Computed values

1. Sr<sub>2</sub>Lu<sub>2</sub>O<sub>5</sub> [P4/mmm]: HSE m<sub>e</sub>* 0.37 mₑ
2. MgHgSn<sub>2</sub>P<sub>4</sub> [I-4]: HSE ΔH<sub>f</sub> -0.20 eV per atom
3. SnHg<sub>5</sub>S<sub>3</sub>TeSe<sub>2</sub> [Cm], with the lattice vectors of SnPb<sub>5</sub>S<sub>3</sub>TeSe<sub>2</sub>: r²SCAN average nearest-neighbor distance 2.563 Å, mean Hg-site bond distance (CN = 6) 3.110 Å
4. molybdenum digermanide [Pnma]: MACE-MPA-0 (machine-learned potential) bulk elastic modulus 157 GPa
5. CO2 [P42/mnm]: HSE06+D3 (remark: doubtful: two programs disagree under rVV10) V/N 15.2 Å³ per atom [expt.: CO2 (Pa-3): volume 14.82 Å³/atom (150 K, diffraction)]
6. NdAuIn<sub>3</sub> [I4mm]: GGA-PBEsol DOS within ~0.2 eV of E<sub>F</sub> 1.258 states/eV per atom, electron spin polarization in an energy window around E<sub>F</sub> 74.16 %, largest on-site spin moment 3.236 Bohr magnetons
7. YPt5 [Cm], on the lattice of PuPt5: r²SCAN DOS within ~0.4 eV of E<sub>F</sub> 0.821 states/eV per atom
8. SrCd<sub>4</sub>Ge<sub>3</sub> [P4/mmm]: r²SCAN (remark: doubtful) V/N 23.7 Å³ per atom
9. Hf2Si [I4/mcm], -3% uniaxial strain along [100]: HSE calculated bandgap energy 0.00 eV
10. Ba<sub>2</sub>MgSeO<sub>6</sub> [Fm-3m], +2.4% (001) biaxial strain: DD-r²SCANH threshold energy for strong absorption (10 per micrometer) 5.126 eV, optical reflectance for 589 nm light 10.12 %, n(589 nm) 1.933, extinction coefficient k at 589 nm 0.000, n(193 nm) 1.984, extinction coefficient k at 193 nm 0.168
11. ZrHf<sub>3</sub>N<sub>4</sub> [Cmmm]: GGA-PBEsol DOS within ~0.2 eV of E<sub>F</sub> 0.296 states/eV per atom
12. L12 Fe<sub>3</sub>Ga: WC DOS within ~0.2 eV of E<sub>F</sub> 0.491 states/eV per atom, mean Fermi velocity ⟨v<sub>F</sub>⟩ 2.781 10⁵ m/s, electron spin polarization in an energy window around E<sub>F</sub> -23.20 %, largest on-site spin moment 2.340 Bohr magnetons [expt.: Fe3Ga (Fm-3m): ordered moment 1.7 μB (for Fe)]
13. BaScAgSe<sub>3</sub> [P2<sub>1</sub>/m], under biaxial strain of +1.6% in the (001) plane, other dimensions fixed: LAK calculated direct band gap 1.210 eV
14. LaOsAl<sub>4</sub> [Pmma]: GGA-PBEsol V/N 19.0 Å³ per atom
15. carbon bisulfide [P4<sub>2</sub>/mnm]: HSE06+D3 lattice parameter a 5.446 Å, unit-cell edge length c 6.277 Å, density ρ 1.358 g cm⁻³, average nearest-neighbor distance 1.542 Å, shortest C–neighbor distance in the first coordination shell 1.542 Å, longest C bond length in the first coordination shell 1.542 Å [expt.: CS2 (phase not stated): density 1.5539 g/cm³ (157.5 K)]
16. CoNi<sub>2</sub>Ge<sub>4</sub> [C2/m]: r²SCAN DOS within ~0.2 eV of E<sub>F</sub> 0.347 states/eV per atom